First-principles data

[DFT-r2SCAN] Li2Al2SeTe3 (C2): formation energy = -0.95 eV/atom
[DFT-PBEsol] ZnTe, (111) biaxial strain, ε = +2.25%: volume = 28.8 Å³/atom [lab value: unstrained ZnTe (F-43m): volume = 28.22 Å³/atom (diffraction)]
[PET-MAD-S 1.6 (machine-learned potential)] rhombohedral HgGeF6 (R-3): volume = 13.4 Å³/atom
[DFT (LDA)] tetragonal NbPd2Cu (P4/mmm): density of states within about 0.2 eV of the Fermi level = 1.882 states/eV per atom, mean Fermi velocity = 1.957 10⁵ m/s
[PET-OMat-S+D3(BJ) (machine-learned potential)] Cu2ZnSiSSe3 (Cm), +1.6% biaxial strain in the (001) plane, other dimensions held (remark: without LO-TO splitting): highest zone-center phonon = 436 cm-1
[DFT-r2SCAN] monoclinic K2BaSrI6 (C2/m): mean electronic relative permittivity = 3.133, long-wavelength refractive index (mean over directions) = 1.770
[DFT (LDA)] monoclinic Rb2KTlCl4 (P2/m), same cell size and shape as Rb2KTlBr4 (remark: without LO-TO splitting): highest zone-center phonon = 136 cm-1
[DFT-HSE06] monoclinic Rb3LaI6 (C2/m): calculated band gap = 4.54 eV